compound, symmetry, method, volume [A^3/atom], observed
Cu3Be2Zn, P4/mmm, r²SCAN, 10.5, -
CuCr2Se2SCl, P41, r²SCAN, 19.3, -
FeBe4Si, F-43m, r²SCAN, 8.2, -
polydymite (Ni3S4), -, PBE, 15.1, volume = 15.10 Å³/atom (diffraction)
delafossite CuGaO2, -, HSE06, 11.0, volume = 11.32 Å³/atom (diffraction)
V3Re3Si2B, P-62m, r²SCAN, 12.5, -
TaRhSi, P-62m, r²SCAN, 14.6, TaRhSi (Pnma): volume = 14.51 Å³/atom (diffraction)
Mn3Co2Rh4Ge3, P-3m1, r²SCAN, 13.1, -
LuMg3, Fm-3m, r²SCAN, 23.6, -
Na3BiO3, P-1, PBE, 17.7, -
Tl2AgMoF6, Fm-3m, r2SCAN+U, 17.4, -
Ta3Mo2Ru3B2, Amm2, r²SCAN, 13.6, -
LaFeNiGe2, I-4m2, r²SCAN, 17.8, -
Na2Tl4(CO3)3, Cm, r²SCAN, 18.5, -
VOF, Pca2_1, r2SCAN+U, 10.9, -
Mn2Ge3O8, C2/m, r2SCAN+U, 10.7, -
PrRu2In2B, P4/mmm, PBE, 18.8, -
SnMo6S8, R-3, r²SCAN, 18.9, volume = 18.54 Å³/atom (diffraction)
rhombohedral Sb2Te3, R-3m, rev-vdW-DF2, 32.8, volume = 31.24 Å³/atom (diffraction)
Fe2SbO6, Cm, r²SCAN, 10.4, -
Mn2WBr7, C2/m, r2SCAN+U+rVV10, 29.7, -
tetragonal CsPb2Cl5, I4/mcm, PBE, 32.8, "volume = 30.19 Å³/atom (223 K, diffraction)"
Pt2Ge, Fm-3m, PBE, 17.0, -
Pb(OH)2, Fdd2, PBE, 13.9, -